DFT results

According to HSE06 hybrid DFT, Zn4CdSe2Te3 (space group R3m) (uniaxial strain ε = +1% along [1-100]) has a lattice parameter a of 4.302 Å, a length of lattice vector c of 52.58 Å, a density of 5.445 g cm⁻³, an average nearest-neighbor distance of 2.577 Å, a shortest Te–neighbor distance in the first coordination shell of 2.641 Å and a maximum distance from Te to its first-shell neighbors of 2.807 Å.
At the r2SCAN meta-GGA level, Al3NbTi2 (space group P-3m1) shows a lattice parameter a of 4.533 Å, a length of lattice vector c of 5.511 Å, a density of 4.564 g cm⁻³ and an average nearest-neighbor distance of 2.677 Å.
As measured, unstrained TaCr2 (C14, P63/mmc) has a density of 11.2 g/cm³. As measured, unstrained TaCr2 (MgCu2 type (C15), Fd-3m) has a = 6.961 Å (low-temperature form, X-ray diffraction). According to r2SCAN meta-GGA, TaCr2 (space group Fd-3m) (-2% uniaxial strain along [111]) has a lattice parameter a of 6.880 Å, a density of 11.63 g cm⁻³, an average nearest-neighbor distance of 2.546 Å, a shortest Ta–neighbor distance in the first coordination shell of 2.816 Å, a maximum distance from Ta to its first-shell neighbors of 2.994 Å and a mean transverse normal strain of 0.694 %.
Measurements on Au2Mn (I4/mmm) find a = 3.37 Å and a density of 15.33 g/cm³ (body-centred tetragonal, powder, Debye-Scherrer X-ray diffraction). According to r2SCAN meta-GGA, Au2Mn (space group I4/mmm) has a lattice parameter a of 3.381 Å, a length of lattice vector c of 8.785 Å, a density of 14.84 g cm⁻³, an average nearest-neighbor distance of 2.774 Å and a mean Mn–neighbor distance (10 nearest neighbors) of 2.816 Å.
According to r2SCAN+D3(BJ), Ca2CdIBr5 (space group Cm) (+1.2% uniaxial strain along [010]) has a lattice parameter a of 14.53 Å, a b lattice parameter of 4.235 Å, a length of lattice vector c of 9.866 Å, a density of 4.042 g cm⁻³, an average nearest-neighbor distance of 2.868 Å and a shortest Cd–neighbor distance in the first coordination shell of 2.832 Å.
According to r2SCAN meta-GGA, Mn2CoSn3 (space group Cmmm) has a lattice parameter a of 5.530 Å, a b lattice parameter of 9.247 Å, a length of lattice vector c of 4.537 Å, a density of 7.514 g cm⁻³ and an average nearest-neighbor distance of 2.708 Å.
At the r2SCAN+D3(BJ) level, GeSiC2 (space group P-6m2) shows a lattice parameter a of 3.147 Å, a length of lattice vector c of 6.991 Å, a density of 3.455 g cm⁻³, an average nearest-neighbor distance of 1.817 Å, a shortest Ge–neighbor distance in the first coordination shell of 1.817 Å and a maximum distance from Ge to its first-shell neighbors of 1.817 Å.
According to r2SCAN meta-GGA, Pd5CaSi (space group P4/mmm) has a lattice parameter a of 4.001 Å, a length of lattice vector c of 7.124 Å, a density of 8.740 g cm⁻³ and an average nearest-neighbor distance of 2.552 Å.
As measured, unstrained Ir (Fm-3m) has a = 3.839 Å (293 K) and a density of 22.5 g/cm³ (given as specific gravity). According to r2SCAN meta-GGA, fcc Ir (space group Fm-3m) (-1.5% uniaxial strain along [111]) has a lattice parameter a of 3.835 Å, a density of 22.64 g cm⁻³, an average nearest-neighbor distance of 2.695 Å, a shortest Ir–neighbor distance in the first coordination shell of 2.695 Å, a maximum distance from Ir to its first-shell neighbors of 2.728 Å and a mean transverse normal strain of 0.343 %.
Measurements on CaRbH3 (Pm-3m) find a = 4.547 Å (cubic perovskite, 298 K, XRD). According to HSE06 hybrid DFT, cubic perovskite CaRbH3 has a lattice parameter a of 4.527 Å, a density of 2.301 g cm⁻³ and an average nearest-neighbor distance of 2.451 Å.
According to r2SCAN meta-GGA, YLiSeTe (space group R3m) has a lattice parameter a of 4.199 Å, a length of lattice vector c of 20.34 Å, a density of 4.849 g cm⁻³ and an average nearest-neighbor distance of 2.913 Å.
At the r2SCAN meta-GGA level, GaCdSbTe (space group R3m) ((0001) in-plane biaxial strain of +0.75%) shows a lattice parameter a of 4.479 Å, a length of lattice vector c of 22.24 Å, a density of 5.564 g cm⁻³, an average nearest-neighbor distance of 2.714 Å, a shortest Te–neighbor distance in the first coordination shell of 2.677 Å and a maximum distance from Te to its first-shell neighbors of 2.827 Å.
According to r2SCAN meta-GGA, InGeScTe3 (space group C2) has a lattice parameter a of 7.470 Å, a b lattice parameter of 13.58 Å, a length of lattice vector c of 4.204 Å, a density of 5.794 g cm⁻³, an average nearest-neighbor distance of 2.935 Å and a mean Sc–neighbor distance (6 nearest neighbors) of 2.991 Å.
At the r2SCAN meta-GGA level, Ag2LaSrSb2 (space group P-3m1) shows a lattice parameter a of 4.732 Å, a length of lattice vector c of 8.645 Å, a density of 6.792 g cm⁻³ and an average nearest-neighbor distance of 2.966 Å.
When PdTlF3 (Pm-3m) is measured, a = 4.301 Å and the density is 7.67 g/cm³ (perovskite, X-ray). At the r2SCAN meta-GGA level, PdTlF3 (space group Pm-3m) shows a lattice parameter a of 4.273 Å, a density of 7.826 g cm⁻³, an average nearest-neighbor distance of 2.314 Å and a mean Tl–neighbor distance (12 nearest neighbors) of 3.022 Å.
At the r2SCAN meta-GGA level, AlOsMoLi (space group F-43m) shows a lattice parameter a of 6.039 Å, a density of 9.655 g cm⁻³ and an average nearest-neighbor distance of 2.615 Å.
At the HSE06 hybrid DFT level, CoK2F2Br2 (space group C2/m) ((001) in-plane biaxial strain of -1%) shows a lattice parameter a of 12.63 Å, a b lattice parameter of 3.986 Å, a length of lattice vector c of 7.476 Å, a density of 3.442 g cm⁻³, an average nearest-neighbor distance of 2.339 Å and a shortest F–neighbor distance in the first coordination shell of 1.920 Å.
At the r2SCAN meta-GGA level, Ga2Y2Se (space group C2/m) shows a lattice parameter a of 7.119 Å, a b lattice parameter of 4.111 Å, a length of lattice vector c of 7.988 Å, a density of 5.895 g cm⁻³, an average nearest-neighbor distance of 2.750 Å and a mean Ga–neighbor distance (3 nearest neighbors) of 2.449 Å.
According to HSE06 hybrid DFT, ZnSc2GeO6 (space group R3) has a lattice parameter a of 5.182 Å, a length of lattice vector c of 13.95 Å, a density of 4.976 g cm⁻³ and an average nearest-neighbor distance of 1.946 Å.
At the r2SCAN meta-GGA level, NiPtGeSi (space group Pmm2) (5 GPa) shows a lattice parameter a of 3.328 Å, a b lattice parameter of 3.354 Å, a length of lattice vector c of 4.832 Å, a density of 10.92 g cm⁻³, an average nearest-neighbor distance of 2.336 Å and a shortest Pt–neighbor distance in the first coordination shell of 2.350 Å.
At the rVV10 level, W4S5Se3 (space group P3m1) shows a lattice parameter a of 3.263 Å, a length of lattice vector c of 25.50 Å, a density of 7.999 g cm⁻³ and an average nearest-neighbor distance of 2.486 Å.
At the DFT (PBEsol) level, BiCa (space group P6_3/mmc) shows a lattice parameter a of 4.868 Å, a length of lattice vector c of 6.571 Å, a density of 6.133 g cm⁻³, an average nearest-neighbor distance of 3.256 Å and a mean Ca–neighbor distance (6 nearest neighbors) of 3.256 Å.
According to r2SCAN meta-GGA, Sc2CuAgSe4 (space group I-42m) (uniaxial strain ε = +0.75% along [001]) has a lattice parameter a of 5.993 Å, a length of lattice vector c of 11.49 Å, a density of 4.643 g cm⁻³, an average nearest-neighbor distance of 2.497 Å, a shortest Sc–neighbor distance in the first coordination shell of 2.578 Å and a maximum distance from Sc to its first-shell neighbors of 2.578 Å.
At the r2SCAN+D3(BJ) level, PtZrSSe3 (space group P3m1) ((0001) in-plane biaxial strain of +0.75%) shows a lattice parameter a of 3.740 Å, a length of lattice vector c of 11.43 Å, a density of 6.657 g cm⁻³, an average nearest-neighbor distance of 2.562 Å, a shortest Zr–neighbor distance in the first coordination shell of 2.565 Å and a maximum distance from Zr to its first-shell neighbors of 2.695 Å.